According to GGA-PBEsol, the (0 0 1) facet of bcc iron [Im$\bar{3}$m] (slab thickness = 11.3 Å) (remark: doubtful: it includes the strain energy of another functional's geometry) has a surface energy of 3.08 J/m2. In experiments on Fe (bcc, Im-3m), the mean surface energy is 2.1 J/m².

At the GGA-PBEsol level, MnFeCo5Pd [P4/mmm] shows a density of states within about 0.4 eV of the Fermi level of 1.366 states/eV per atom, a spin polarisation near the Fermi level of -6.68 % and a largest spin moment on one atom of 2.802 μB.

According to r²SCAN+D3(BJ), a Bi atom occupying a Se lattice site in 1T-titanium diselenide (substitution level 1/18) has a lattice constant a of 3.534 Å, a lattice constant c of 6.109 Å, a mean distance from the doped site to its 3 nearest neighbours of 2.937 Å and a change in volume per atom of 1.005 %.

At the GGA-PBE level, a Ni atom occupying an Al lattice site in SiAl$_{2}$ [I4/mmm] (substitution level 1/18) shows a density of states within about 0.4 eV of the Fermi level of 0.402 states/eV per atom.

According to GGA-PBE, the (11$\bar{2}$0) facet of InAlP$_{2}$ [P3m1] (slab thickness = 4.0 Å) has an ionization potential of 5.76 eV.

At the r²SCAN+D3(BJ) level, GeSSe [P3m1] (remark: doubtful) shows a hole mass (harmonic mean over directions) of 0.527 m_e.

At the RPBE+D3 level, Li3PSe4 [I-42m] shows an electron effective mass of 1.13 m_e.

At the GGA-PBEsol level, Fe$_{3}$PtPdNi [Amm2] shows a lattice constant a of 3.685 Å, a lattice constant b of 3.695 Å and a lattice constant c of 11.01 Å.

At the revPBE level, a Co atom occupying a Ni lattice site in LaNi$_{2}$P$_{2}$ [I4/mmm] (substitution level 1/10) shows a density of states within about 0.4 eV of the Fermi level of 0.529 states/eV per atom, a spin polarisation near the Fermi level of -5.43 %, a net spin moment of the cell of 0.487 μB and a largest spin moment on one atom of 0.452 μB.

According to vdW-DF-C09, the (010) surface of GeSi2C2Sn [Cm] (6.9 Å film) (remark: doubtful: it includes the strain energy of another functional's geometry) has a surface energy of 1.59 J/m2.

According to LDA, titanium orthosilicate (TiSiO$_{4}$) [Cmmm] has a computed smallest direct gap of 1.038 eV.

At the GGA-PBEsol level, Si2Se3S [C2] shows a mean distance from S to its 2 nearest neighbours of 2.155 Å and a mean distance from Se to its 2 nearest neighbours of 2.291 Å.

At the PBE0@PBE level, the (0 1 0) facet of GaAlAs$_{2}$ [Pmc2$_{1}$] (slab thickness = 20.8 Å) shows a computed smallest direct gap of 2.498 eV.

At the GGA-PBEsol level, a Si atom occupying an As lattice site in Al$_{2}$AsSb [P$\bar{4}$m2] (substitution level 1/8) shows a lattice constant a of 4.183 Å, a lattice constant c of 5.944 Å, a mean distance from the doped site to its 4 nearest neighbours of 2.452 Å and a change in volume per atom of -0.043 %.

According to GGA-PBEsol, Ge substituting for Si (site 1 of 2) in Pd2Si [P-62m] (16.7% Ge) has a density of states within about 0.4 eV of the Fermi level of 0.223 states/eV per atom.

At the GGA-PBE level, the (0 0 1) facet of NaCl-type chromium monotelluride (slab thickness = 17.2 Å) shows a density of states within about 0.2 eV of the Fermi level of 0.451 states/eV per atom, a spin polarisation near the Fermi level of 97.16 % and a largest spin moment on one atom of 3.801 μB.

At the HSE level, a Cr atom occupying a Cd lattice site in cadmium(II) oxide (CdO) [Fm$\bar{3}$m] (dopant: Cr, 25%) shows a computed widest gap near the Fermi level of 0.762 eV, a computed gap between filled and empty levels of 0.000 eV and a largest spin moment on one atom of 3.769 μB. Measurements on CdO (Fm-3m) find an optical gap of 2.29 eV (polycrystal, direct, Burstein-shifted, electron concentration 0.9 to 1.6e20 cm-3, photocurrent quantum yield spectra).

According to GGA-PBEsol, a slab model of the (110) surface of NiPd (~8 Å thick ({100} of the parent cubic lattice), outermost Ni replaced by Co) has a mean distance to the nearest neighbour of 2.520 Å, a height between the outermost atoms of 5.752 Å and a distance from a replaced site to the nearest atom of the rest of the film of 2.495 Å.

At the r²SCAN level, an atomically thin sheet of Nb$_{2}$W$_{3}$S$_{5}$Se$_{5}$ [Cm] (2-layer slab) (remark: doubtful: it includes the strain energy of another functional's geometry) shows a cleavage energy of -0.02 J/m2.

At the LDA level, Y$_{4}$As$_{2}$S$_{3}$ [P$\bar{6}$m2] shows a formation energy of -1.72 eV/atom.

At the PET-OMAD-S+D3(BJ) (machine-learned potential) level, a sheet of Al2SeS [P-3m1] (2 layers) shows a cleavage energy of 0.40 J/m2.

At the r²SCAN level, Cd$_{3}$HgSeTe$_{3}$ [Cm] shows a hole mass (harmonic mean over directions) of 0.174 m_e and an energy of mixing from Cd4SeTe3 and Hg4SeTe3 in the Cm structure of 2.720 meV/atom.

According to GGA-PBE, the (1 0 0) facet of antiferrodistortive STO (slab thickness = 11.1 Å) has an ionization potential of 6.17 eV. When SrTiO3 (cubic perovskite, Pm-3m) is measured, the ionisation energy is 7.5 eV ((001) face, photoelectron spectroscopy).

At the PBE+D3(BJ) level, CuSnO$_{2}$ [P4mm] shows a formation energy of -0.78 eV/atom.